DFT results

r2SCAN+rVV10 gives potassium tungsten silicide (KW3Si6) (C2/m, #12) a V/N of 18.9 A^3/atom.
r2SCAN predicts that intermetallic TiV2Tc2Ru (Cmmm, #65) has a net magnetization of 0.00 μB/atom.
G0W0 with spin-orbit coupling gives lead magnesium titanium oxide (PbMg3Ti4O12) (R-3, #148) a theoretical E_gap of 4.78 eV.
r2SCAN predicts that SrZnSi (P63/mmc) has a G of 44 GPa and a modulus of elasticity of 103 GPa.
PBEsol predicts that La3As2Se (Immm) has a bulk modulus B0 of 74 GPa.
r2SCAN+rVV10 gives AlPoI (P21/c, #14) a density ρ of 5.38 g/cm^3, an energy above the convex hull of competing phases of 5 meV/atom and a cohesive energy of 3.06 eV/atom.
r2SCAN+rVV10 gives the (010) surface of strontium protactinium nitride (Sr2PaN3) (Fddd, #70) a surface energy σ of 0.88 J m-2.
HSE06 gives α-quartz-type gallium arsenate a theoretical E_gap of 5.41 eV.
r2SCAN+rVV10 gives ZnSbO3F (P-1, #2) a density ρ of 6.33 g/cm^3, an energy above the convex hull of competing phases of 30 meV/atom and a cohesive energy of 4.20 eV/atom.
r2SCAN gives a neutral Se vacancy in Sr2MgCdAs2Se (R3m) (Se-rich) an E_f of 5.11 eV.
HSE06 gives tin(II) oxalate (C2/c, #15) a theoretical E_gap of 3.83 eV.
PBEsol gives titanium nitride (Ti7N8) (P-43m, #215) a net magnetization of 0.00 μB/atom.
HSEsol gives NaLi2Ge3SeS5 (P-1) a theoretical E_gap of 2.64 eV.
r2SCAN+D4 predicts that germanium selenide (R-3m, #166) has a V/N of 24.0 A^3/atom. Measurements on GeSe (Pnma) find a volume of 22.91 Å³/atom (diffraction).
r2SCAN+rVV10 predicts that the (100) surface of gallium arsenide (Ga32As31) (P-43m, #215) has a surface energy σ of 1.03 J m-2.
r2SCAN+rVV10 predicts that the (110) surface of CsIrAs2Se6 (C2/m, #12) (atoms: as cut) has a semilocal IP of 3.63 eV and an EA (semi-local DFT) of 3.11 eV.
HSE06 predicts that copper niobium molybdenum oxide (CuNbMoO6) (P21, #4) has a theoretical E_gap of 1.56 eV.
RPBE gives the (31-1) surface of palladium sulfide (Pd5S2) (C2/c, #15) a work function Φ of 4.82 eV.
AMSET in r2SCAN+U with spin-orbit coupling gives yttrium nickel oxide (Y2Ni2O7) (Fd-3m, #227) (temperature: 300, carriers: electrons, doping: 19) an AMSET-calculated electron mobility μe at 300 K of 52 cm²/(V s), an AMSET-predicted Seebeck coefficient α at 300 K for 10¹⁹ cm⁻³ electron doping of -335 μV K⁻¹ and a maximum n-type power factor at 300 K (AMSET) of 32.3 μW/(cm K²).
r2SCAN gives erbium oxyfluoride (P21/c, #14) a density ρ of 8.25 g/cm^3 and an energy above the convex hull of competing phases of -25 meV/atom. Experimentally, ErOF (phase not stated) has a density of 8.65 g/cm³.
r2SCAN predicts that LiSc7Ta4WC9F6 (Cm, #8) has a net magnetization of 0.00 μB/atom.
r2SCAN+U ΔSCF, scaled to measurement gives Ba2Ca3Si2N6 (C2/m, #12) an estimated energy of the first Ce³⁺ 4f–5d absorption band of 1.86 eV.
r2SCAN gives the (001) surface of barium tantalum carbide (BaTa8C8) (P-42m, #111) (remark: perhaps lowered by a distortion) a surface energy σ of 0.51 J m-2.
PBEsol gives palladium rhodium telluride (Pd5RhTe4) (C2, #5) a density ρ of 9.27 g/cm^3, an energy above the convex hull of competing phases of 32 meV/atom and a total density of states (TDOS) at EF of 0.38 per eV per atom.